{"formula": "RuSiO4", "sg": "I4_1md", "xc": "DFT (PBEsol)", "average volume per atom [Å³/atom]": 9.1}
{"formula": "AlB2-type niobium diboride", "case": "uniaxial strain ε = -1% along [11-20]", "xc": "PET-MAD-S 1.6 (machine-learned potential)", "average volume per atom [Å³/atom]": 9.3}
{"formula": "antifluorite sodium selenide", "case": "biaxially strained by -0.5% in the (111) plane", "measured": "unstrained Na2Se (Fm-3m): volume = 26.31 Å³/atom (diffraction)", "xc": "PBE+D3(BJ)", "average volume per atom [Å³/atom]": 24.9}
{"formula": "SnPbTe2 (tin lead telluride)", "sg": "P4/mmm", "xc": "DFT (PBE)", "average volume per atom [Å³/atom]": 34.1}
{"formula": "wurtzite InN", "sg": "P63mc", "case": "at 15 GPa", "measured": "InN (P63mc) at ambient pressure: volume = 15.39 Å³/atom (diffraction)", "xc": "GFN1-xTB (tight binding)", "average volume per atom [Å³/atom]": 15.1}
{"formula": "NiAs-type MgS", "sg": "P63/mmc", "measured": "MgS (Fm-3m): volume = 17.61 Å³/atom (diffraction)", "xc": "DFT-LDA", "average volume per atom [Å³/atom]": 17.2}
{"formula": "NaCl-type barium selenide", "measured": "volume = 35.94 Å³/atom (diffraction)", "xc": "SevenNet-0+D3(BJ) (machine-learned potential)", "average volume per atom [Å³/atom]": 35.6}
{"formula": "wurtzite AlN", "sg": "P63mc", "case": "-2% biaxial strain in the (0001) plane", "measured": "unstrained AlN (P63mc): volume = 10.43 Å³/atom (diffraction)", "xc": "PET-OMAD-S (machine-learned potential)", "average volume per atom [Å³/atom]": 10.2}
{"formula": "CsCl-type PdMg", "case": "biaxially strained by -1% in the (001) plane", "measured": "unstrained PdMg (Pm-3m): volume = 15.19 Å³/atom (diffraction)", "xc": "PET-OMAD-S (machine-learned potential)", "average volume per atom [Å³/atom]": 15.6}
{"formula": "ZnSe (zinc(II) selenide)", "case": "external pressure of 1 GPa", "measured": "ZnSe (F-43m) at ambient pressure: volume = 22.55 Å³/atom (diffraction)", "xc": "DFT (PBEsol)", "average volume per atom [Å³/atom]": 22.1}
{"formula": "CaPt5", "sg": "P6/mmm", "xc": "DFT (PBEsol)", "average volume per atom [Å³/atom]": 17.8}
{"formula": "WMoC (tungsten molybdenum carbide)", "sg": "P3m1", "xc": "r2SCAN meta-GGA", "average volume per atom [Å³/atom]": 12.5}
{"formula": "Ti-Nb-Al compound TiNbAl2", "sg": "I4/mmm", "xc": "r2SCAN meta-GGA", "average volume per atom [Å³/atom]": 16.3}
{"formula": "ZnTe", "sg": "F-43m", "measured": "volume = 28.22 Å³/atom (diffraction)", "xc": "LAK", "average volume per atom [Å³/atom]": 30.0}
{"formula": "NaTl-type lithium aluminide", "xc": "DFT (PBE)", "average volume per atom [Å³/atom]": 16.1}
{"formula": "rock-salt potassium hydride", "measured": "volume = 23.15 Å³/atom (diffraction)", "xc": "PET-OMAD-S (machine-learned potential)", "average volume per atom [Å³/atom]": 22.0}
{"formula": "RuB2-type osmium diboride", "case": "biaxially strained by -1.2% in the (010) plane", "measured": "unstrained OsB2 (Pmmn): volume = 9.18 Å³/atom (diffraction)", "xc": "MACE-MPA-0 (machine-learned potential)", "average volume per atom [Å³/atom]": 8.9}
{"formula": "Au-Ag-Cd compound AuAgCd2", "sg": "Fm-3m", "measured": "volume = 18.35 Å³/atom (diffraction)", "xc": "r2SCAN+rVV10", "average volume per atom [Å³/atom]": 18.5}
{"formula": "Al2NP", "sg": "R3m", "xc": "PET-MAD-S 1.6+D3(BJ) (machine-learned potential)", "average volume per atom [Å³/atom]": 14.7}
{"formula": "Zr2N2S", "sg": "P-3m1", "case": "biaxially strained by -1% in the (0001) plane", "measured": "unstrained Zr2N2S (P-3m1): volume = 14.43 Å³/atom (diffraction)", "xc": "DFT (PBE)", "average volume per atom [Å³/atom]": 14.6}
{"formula": "AgAuSn", "sg": "R3m", "xc": "r2SCAN meta-GGA", "average volume per atom [Å³/atom]": 20.5}
{"formula": "wurtzite cadmium selenide", "sg": "P6_3mc", "case": "external pressure of 3 GPa", "measured": "CdSe (P63mc) at ambient pressure: volume = 28.05 Å³/atom (diffraction)", "xc": "DFT-LDA", "average volume per atom [Å³/atom]": 26.3}
{"formula": "hcp hafnium", "sg": "P6_3/mmc", "measured": "volume = 22.35 Å³/atom (diffraction)", "xc": "PET-OMAD-S (machine-learned potential)", "average volume per atom [Å³/atom]": 21.7}
{"formula": "TaNbMoP3 (tantalum niobium molybdenum phosphide)", "sg": "P-6", "xc": "PBE+rVV10L", "average volume per atom [Å³/atom]": 15.4}
{"formula": "Ni-Sn-In compound Ni3SnIn2", "sg": "P-6m2", "xc": "optB86b-vdW", "average volume per atom [Å³/atom]": 17.2}
{"formula": "cubic rhenium trioxide", "case": "external pressure of 5 GPa", "measured": "ReO3 (Pm-3m) at ambient pressure: volume = 13.02 Å³/atom (diffraction)", "xc": "revPBE", "average volume per atom [Å³/atom]": 13.3}
{"formula": "B3 zinc(II) oxide", "case": "biaxially strained by +2.4% in the (001) plane", "measured": "unstrained ZnO (P63mc): volume = 11.90 Å³/atom (298 K, diffraction)", "xc": "DFT (PBE)", "average volume per atom [Å³/atom]": 12.5}
{"formula": "ordered W0.6Mo0.4", "sg": "I4/mmm", "xc": "DFT (PBEsol)", "average volume per atom [Å³/atom]": 15.5}
{"formula": "HfSiC2", "sg": "P-4m2", "case": "biaxially strained by +2% in the (001) plane", "xc": "PET-MAD-S 1.6 (machine-learned potential)", "average volume per atom [Å³/atom]": 13.0}
{"formula": "Na3As-type sodium phosphide", "measured": "volume = 23.32 Å³/atom (165 K, diffraction)", "xc": "PET-OMat-S (machine-learned potential)", "average volume per atom [Å³/atom]": 23.6}
{"formula": "LaAuGe (lanthanum gold germanide)", "sg": "P6_3mc", "case": "biaxially strained by +0.75% in the (0001) plane", "measured": "unstrained LaAuGe (P63mc): volume = 23.45 Å³/atom (diffraction)", "xc": "DFT (PBE)", "average volume per atom [Å³/atom]": 24.4}
{"formula": "ordered Sn0.75Si0.25O2", "sg": "Immm", "xc": "SCAN", "average volume per atom [Å³/atom]": 11.0}